Computed values

Experiment gives Be (P63/mmc) a volume of 8.11 Å³/atom (diffraction). beta-Be was studied in r2SCAN, where its volume per atom equals 7.8 A^3/atom.